| compound | symmetry | case | method | result | measured |
|---|---|---|---|---|---|
| Zr4As3 | I-43d | - | r2SCAN meta-GGA | unit cell dimension a 8.163 Å | - |
| W2Ru3Ni | P1 | - | r2SCAN meta-GGA | unit cell dimension a 2.721 Å; cell parameter along the b axis 4.679 Å; lattice parameter c 7.125 Å; crystal density 14.47 g/cm^3; average nearest-neighbor distance 2.623 Å; mean bond length at the Ni site for 12-fold coordination 2.695 Å | - |
| NdIrP | I4_1md | - | DFT (PBEsol) | unit cell dimension a 4.010 Å; lattice parameter c 14.16 Å; crystal density 10.71 g/cm^3; average nearest-neighbor distance 2.572 Å; separation of the closest pair of atoms 2.337 Å | a = 4.065, c = 14.221 Å (X-ray diffraction) |
| ordered Sn0.2Ge0.8Se0.6Te0.4 | I4mm | - | r2SCAN meta-GGA | unit cell dimension a 4.149 Å; lattice parameter c 30.03 Å; crystal density 5.791 g/cm^3; average nearest-neighbor distance 2.680 Å; mean Se NN distance 2.553 Å | - |
| Ta2NbGa2 | P4/mbm | - | r2SCAN meta-GGA | unit cell dimension a 6.873 Å; lattice parameter c 3.501 Å; crystal density 11.93 g/cm^3; average nearest-neighbor distance 2.563 Å; separation of the closest pair of atoms 2.441 Å | - |
| Ti2Rh | I4/mmm | Sn substituting for Ti, 1 out of 18 | r2SCAN meta-GGA | unit cell dimension a 3.055 Å; lattice parameter c 9.914 Å; mean dopant–neighbour distance over the 14 closest atoms 2.939 Å; change in average atomic volume 1.156 % | - |
| Cd3Zn2Se2Te3 | Cm | In substituting for Cd (next to 4 Se), 1 in 9 | r2SCAN meta-GGA | unit cell dimension a 7.633 Å; cell parameter along the b axis 4.407 Å; lattice parameter c 18.21 Å; mean dopant–neighbour distance over the 4 closest atoms 2.762 Å; change in average atomic volume 1.299 % | - |
| Sr2Pt6BSb | R-3m | - | r2SCAN meta-GGA | unit cell dimension a 5.883 Å; lattice parameter c 19.34 Å | - |
| Ag5Al3 | P-4m2 | - | r2SCAN meta-GGA | unit cell dimension a 3.974 Å; lattice parameter c 8.288 Å | - |
| trirutile WV2O6 | - | As substituting for vanadium, 1 out of 8 | r2SCAN meta-GGA | unit cell dimension a 4.647 Å; lattice parameter c 8.966 Å; mean dopant–neighbour distance over the 6 closest atoms 2.122 Å; change in average atomic volume 2.259 % | - |
| MoO3-II | - | P substituting for Mo, x_P = 25% | r2SCAN+rVV10 | unit cell dimension a 4.084 Å; cell parameter along the b axis 3.394 Å; lattice parameter c 7.348 Å; mean dopant–neighbour distance over the 4 closest atoms 1.548 Å; change in average atomic volume 0.908 % | - |
| wolframite-type ZnWO4 | - | Se substituting for W, 1 out of 4 | HSE06 hybrid DFT | unit cell dimension a 4.675 Å; cell parameter along the b axis 5.689 Å; lattice parameter c 4.868 Å; mean dopant–neighbour distance over the 6 closest atoms 1.820 Å; change in average atomic volume -2.325 % | - |
| Sn5Te7 | P-3m1 | - | r2SCAN+rVV10 | unit cell dimension a 4.272 Å; lattice parameter c 24.09 Å | - |
| ZnIn3AsSe4 | P1 | Ge substituting for In (site 2 of 3), 1 out of 12 | r2SCAN meta-GGA | unit cell dimension a 5.854 Å; cell parameter along the b axis 7.157 Å; lattice parameter c 7.186 Å; mean dopant–neighbour distance over the 4 closest atoms 2.557 Å; change in average atomic volume -0.538 % | - |
| TiRhAs | F-43m | - | r2SCAN meta-GGA | unit cell dimension a 5.860 Å; crystal density 7.449 g/cm^3; average nearest-neighbor distance 2.538 Å; separation of the closest pair of atoms 2.538 Å | - |
| Ca2CuO3 | Immm | As substituting for O (next to 1 Cu), 1 out of 15 | r2SCAN meta-GGA | unit cell dimension a 3.336 Å; cell parameter along the b axis 3.844 Å; lattice parameter c 12.34 Å; avg. dopant–NN distance 2.211 Å; change in average atomic volume 6.368 % | - |